Q: What does r2SCAN+rVV10 give for Y substituting for Nb in NbSi3C4 (space group P3m1) (1 in 4)?
A: The electronic density of states near the Fermi level (within about 0.4 eV) is 0.184 states/eV per atom.

Q: What does LAK give for Cd substituting for Ga (next to 1 P and 3 Sb) in Ga2PSb (space group R3m) (25% Cd)?
A: The electronic density of states near the Fermi level (within about 0.4 eV) is 0.167 states/eV per atom.

Q: What does PBEsol give for a neutral In-site vacancy (VIn) (site 2 of 4) in monoclinic indium gallium arsenide In4Ga3As7 (space group No. 8) (42-atom supercell, referenced to the pure elements)?
A: The defect formation enthalpy ΔHf is 2.88 eV.

Task: estimate the LAK result for a neutral Cl-site vacancy (VCl) in rhombohedral La2CCl (space group No. 166) (28-site supercell).
Answer: electronic density of states near the Fermi level (within about 0.4 eV) 0.443 states/eV per atom

Q: What does PBE give for a substitutional Al impurity at the Sn site (AlSn) (next to 5 S and 1 Se) in orthorhombic Sn2S3Se (space group No. 46) (1 out of 8)?
A: The lattice parameter a is 7.699 angstrom, the unit cell dimension b is 10.63 angstrom, the unit-cell parameter c is 7.230 angstrom, the average bond length at the dopant site (6 nearest neighbors) is 2.489 angstrom and the relative change in volume per atom is -2.746 %.

Q: What does r²SCAN give for a film with its surfaces parallel to the (110) planes of Mo-Ni compound MoNi (~11 Å thick ({100} of the parent cubic lattice), outermost Ni replaced by Pt)?
A: The electron work function is 4.76 eV.

Task: estimate the PBEsol result for SnGeSe4 (space group P21/c).
Answer: lattice parameter a 6.774 angstrom, unit cell dimension b 6.658 angstrom, unit-cell parameter c 6.910 angstrom, crystal density 5.434 g/cc, mean nearest-neighbour (NN) spacing 2.566 angstrom and lattice parameter β (conventional cell) 95.91 degrees

Q: What does rev-vdW-DF2 give for the (110) surface of diamond cubic Si (space group Fd-3m) (3.8 Å film, hydrogen-capped)?
A: The valence band maximum below the vacuum level is 5.27 eV.

Task: estimate the HSE03 result for La4N2S3 (space group Pnnm).
Answer: calculated bandgap 1.78 eV

Task: estimate the PW91 result for the (11-20) trigonal GaInAsSb surface (space group No. 156) (4.4 Å slab).
Answer: valence band maximum below the vacuum level 5.08 eV

Task: estimate the r²SCAN result for tetragonal tin telluride SnTe2 (space group No. 141).
Answer: electronic density of states near the Fermi level (within about 0.4 eV) 0.577 states/eV per atom

Task: estimate the LDA result for a neutral S-site vacancy (VS) (next to 1 Mo and 2 Re) in a sheet of molybdenum rhenium sulfide MoReS4 (36-atom supercell, referenced to the pure elements).
Answer: defect formation enthalpy ΔHf 1.10 eV

Q: What does HSE06@PBE give for a film with its surfaces parallel to the (10-10) planes of gallium arsenide GaAs (t ≈ 10 Å, outermost As atoms replaced with P)?
A: The electron affinity (EA) is 3.60 eV.

Task: estimate the MACE-MPA-0+D3(BJ) (machine-learned potential) result for a neutral O vacancy (next to 1 Sn and 1 Ti) in Ba2TiSnO6 (space group Amm2) (40-atom cell, from the pure elements).
Answer: defect formation enthalpy ΔHf 4.06 eV

Q: What does PBEsol give for a neutral Al-on-Au antisite in Al2Au (space group I4/mcm) (24-atom cell)?
A: The avg. 1NN radial relaxation around the defect (+ outward, − inward) is 0.014 angstrom and the largest host-atom relaxation distance is 0.165 angstrom.

Q: What does PBEsol give for a substitutional W impurity at the Ta site (WTa) in M-type TaLuO4 (space group No. 15) (1 out of 4) (remark: doubtful)?
A: The substitution energy is 3.59 eV.

Q: What does PBE give for the (11-20) rhombohedral aluminum oxide Al2O3 surface (space group No. 160) (9.1 Å slab)?
A: The valence band maximum below the vacuum level is 6.69 eV.

Q: What does PBEsol give for the (110) orthorhombic Pt-Cu compound PtCu3 surface (space group No. 47) (4.3 Å slab)?
A: The calculated bandgap is 0.00 eV.
Experiment gives bulk PtCu3 (disordered fcc (A1), Fm-3m) a band gap of 0 eV (metallic, no gap).

Q: What does PBE+D3(BJ) give for orthorhombic Sb2Se3 (space group No. 62)?
A: The lattice parameter a is 11.68 angstrom, the unit cell dimension b is 3.987 angstrom, the unit-cell parameter c is 11.32 angstrom, the crystal density is 6.051 g/cc, the mean nearest-neighbour (NN) spacing is 2.691 angstrom and the average interlayer spacing is 5.839 angstrom.
Experimentally, it has a = 11.788, b = 3.979, c = 11.635 Å (300 K, powder XRD, on the paper's own axes) and a density of 5.81 g/cm³ (300 K).

Task: estimate the r²SCAN result for neutral Al on the Ga site (AlGa) in tetragonal indium gallium aluminum nitride In2GaAlN4 (space group No. 82) (32-atom supercell, referenced to the pure elements).
Answer: defect formation enthalpy ΔHf -1.94 eV

Q: What does MACE-MPA-0 (machine-learned potential) give for FeNiB2 (space group Pmc21)?
A: The average volume per atom is 7.9 Å3/atom.

Q: What does PBEsol give for a film with its surfaces parallel to the (100) planes of Pd-Ni compound PdNi5 (~8 Å thick ({110} of the parent cubic lattice), outermost Ni replaced by Pt)?
A: The electron work function is 5.50 eV.

Task: estimate the PBEsol result for the (010) monoclinic Al2In2N3As surface (space group No. 8) (8.8 Å slab).
Answer: mean nearest-neighbour (NN) spacing 2.001 angstrom, film thickness t from the outermost nuclear positions 8.504 angstrom and minimum nearest-neighbour distance 1.783 angstrom

Q: What does PBEsol give for a substitutional Zn impurity at the Al site (ZnAl) (next to 5 Al and 6 Cu) in triclinic Al-Cu compound AlCu (space group No. 2) (1 out of 15)?
A: The lattice parameter a is 4.067 angstrom, the unit cell dimension b is 6.312 angstrom, the unit-cell parameter c is 6.303 angstrom, the average bond length at the dopant site (11 nearest neighbors) is 2.707 angstrom and the relative change in volume per atom is -0.222 %.